compound; space group; case; method; remark; result; measured
Sc₂O₂Se; I4̄m2; -; DFT-PBE; -; formation energy -2.8 eV per atom; -
Mg3Zn3Al4N8; C2; +1.5% uniaxial strain along [010]; DFT (r2SCAN); doubtful; harmonic mean of the directional hole effective masses 1.180 m_e; -
fluorite-type purple plague; -; at 16 GPa; EAM (force field); -; mean atomic volume 17 Å3/atom; AuAl2 (Fm-3m) at ambient pressure: volume 18.00 Å³/atom (diffraction)
lanthanum scandium aluminum selenide La₂ScAlSe₆; P4/mmm; -; mBJ; doubtful; electron effective mass m* 4.83 m_e; -
indium gallium telluride InGaTe₂; I222; -; MACE-MPA-0 (machine-learned potential); -; mean atomic volume 31 Å3/atom; -
HfSn₃Se₆S₂; -; freestanding sheet, both in-plane lattice constants changed by +1.5%; DFT-PBEsol; -; E_vac − E_VBM 6.2 eV; -
InGa₂AsSb₂; P3m1; -; BLYP; -; average DOS within approximately ±0.2 eV of the Fermi level 0.105 states/eV per atom; -
SiPd; F4̄3m; -; DFT-PBE; -; "average DOS within approximately ±0.2 eV of the Fermi level 0.434 states/eV per atom; Fermi velocity averaged over the Fermi surface 9.815 10⁵ m/s; C11 90.33 GPa; C12 97.14 GPa; C44 -8.80 GPa"; -
Ta3Nb2VN6; Pm; -; PET-OMat-S (machine-learned potential); -; mean atomic volume 11 Å3/atom; -
Tl-1201 (Ba₂CuTlO₅); -; +1% isotropic strain within the (001) plane; DFT-PBE; -; mean atomic volume 16 Å3/atom; unstrained Ba2CuTlO5 (P4/mmm): volume 15.71 Å³/atom (diffraction)
molybdenum tungsten oxide MoWO₆; Amm2; -1.6% isotropic strain within the (001) plane; DFT-PBE; doubtful: the result may have an error that comes from the set-up or the analysis; electron effective mass m* 0.52 m_e; -
CsCl-type lithium auride; -; -; DFT (r2SCAN); doubtful; Fermi velocity averaged over the Fermi surface 11.62 10⁵ m/s; -